DFT results

Calculations on TaCo2Al (P4/mmm) with PET-OMat-S (machine-learned potential) yield a formation enthalpy of -0.39 eV per atom.
When unstrained Li3CeBi2 (P-3m1) is measured, the volume is 23.63 Å³/atom (200 K, diffraction). Calculations on Li3CeBi2 (P-3m1) (+1.5% biaxial strain in the (10-10) plane) with DFT-r2SCAN yield an atomic volume of 24.7 Å³ per atom.